Simulation summary

Within DFT (PBE), face-centered cubic zirconium is found to have a V/N of 23.2 Å3/atom. Measurements on Zr (Im-3m) find a volume of 23.72 Å³/atom (diffraction).
Hg2TeS (space group P-4m2) was studied in DFT-LDA, where its ΔH_mix relative to HgTe (F-43m) and HgS (F-43m) equals 30.93 meV per atom.
ZrSiC2 (space group P3m1, No. 156) ((0001) plane strained biaxially by -4.5%) was studied in r2SCAN meta-GGA, where its V/N equals 12.7 Å3/atom.
Within PET-OMAD-S (machine-learned potential), ScInN2 (space group P3m1, No. 156) is found to have a bulk modulus K of 139 GPa.